First-principles data

[DFT-r2SCAN] Rh2CaAs2 in I4/mmm, no. 139: ΔEf = -0.8 eV per atom
[DFT-r2SCAN] BiNdO4 in C2/c, no. 15: ΔEf = -2.1 eV per atom
[DFT-r2SCAN] CaAl2Si2 in P-3m1: ΔEf = -0.4 eV per atom
[r2SCAN+rVV10] CaNa4P2 in R-3m, no. 166: ΔEf = -0.6 eV per atom
[DFT-r2SCAN] Bi2Pd in Pa-3, no. 205: ΔEf = -0.2 eV per atom
[DFT-r2SCAN] Mn2VB4 in Immm, no. 71: ΔEf = -0.6 eV per atom
[DFT-PBEsol] MgCu2Al in Fm-3m: ΔEf = -0.2 eV per atom
[DFT-r2SCAN] Hg5MgCa4 in P4/mmm, no. 123: ΔEf = -0.5 eV per atom
[r2SCAN+rVV10] CuMgGe in P4/nmm, no. 129: ΔEf = -0.2 eV per atom
[DFT-r2SCAN] Cu4HfLi in F-43m, no. 216: ΔEf = -0.1 eV per atom
[DFT-r2SCAN] MgRbAs in P4/nmm, no. 129: ΔEf = -0.8 eV per atom
[DFT-r2SCAN] CuLiS4 in P2/m, no. 10: ΔEf = -0.4 eV per atom
[r2SCAN+D4] NbTaO3Cl4 in P1, no. 1: ΔEf = -2.3 eV per atom
[DFT-r2SCAN] ScS in P6_3/mmc, no. 194: ΔEf = -2.0 eV per atom; vs experimental value: ScS (NaCl type, Fm-3m): formation enthalpy = -413 kJ/mol (298 K)
[DFT-r2SCAN] PtBa2 in R-3m, no. 166: ΔEf = -0.7 eV per atom
[DFT-r2SCAN] HgCdC2O6 in P2, no. 3: ΔEf = -1.2 eV per atom
[DFT-PBEsol] SnSbTe in P-3m1, no. 164: ΔEf = -0.1 eV per atom
[DFT-r2SCAN] CaN6 in C2/m, no. 12: ΔEf = -0.1 eV per atom; vs experimental value: CaN6 (Fddd): formation enthalpy = 0.0216 eV/atom
[DFT-r2SCAN] Ca3B3H12As in P-43m, no. 215: ΔEf = -0.6 eV per atom
[DFT-r2SCAN] NbPO5 in P1: ΔEf = -2.7 eV per atom
[DFT-r2SCAN] Li3Cu3V2Se8 in R3m: ΔEf = -0.8 eV per atom
[DFT-r2SCAN] Be4ThLaSi4 in P4/mmm, no. 123: ΔEf = -0.3 eV per atom
[r2SCAN+rVV10] SbF3 in P6_3, no. 173: ΔEf = -2.5 eV per atom; vs experimental value: SbF3 (orthorhombic, Ama2): formation enthalpy = -915.5 kJ/mol, or -2.372 eV/atom (298 K)
[DFT-r2SCAN] ThGe in Fm-3m, no. 225: ΔEf = -0.9 eV per atom
[DFT-r2SCAN] MgCaNa2F6 in P2_1/c, no. 14: ΔEf = -3.6 eV per atom
[DFT-HSE06] CuGe2N3 in Cmc2_1, no. 36: ΔEf = 0.0 eV per atom
[DFT-r2SCAN] ZrB in Cmcm, no. 63: ΔEf = -0.7 eV per atom
[DFT-r2SCAN] Cs2TeO4 in P4122: ΔEf = -1.5 eV per atom
[r2SCAN+rVV10] BiCuK2 in Amm2, no. 38: ΔEf = -0.3 eV per atom
[r2SCAN+rVV10] In2PoSe2 in R3m, no. 160: ΔEf = -0.5 eV per atom
[DFT-r2SCAN] Tl2AuAs in Cmcm, no. 63: ΔEf = -0.1 eV per atom
[DFT-r2SCAN] B33 ZrNi in Cmcm: ΔEf = -0.5 eV per atom; vs experimental value: formation enthalpy = -101 kJ/mol, or -0.523 eV per atom (give or take 0.016, by direct synthesis calorimetry)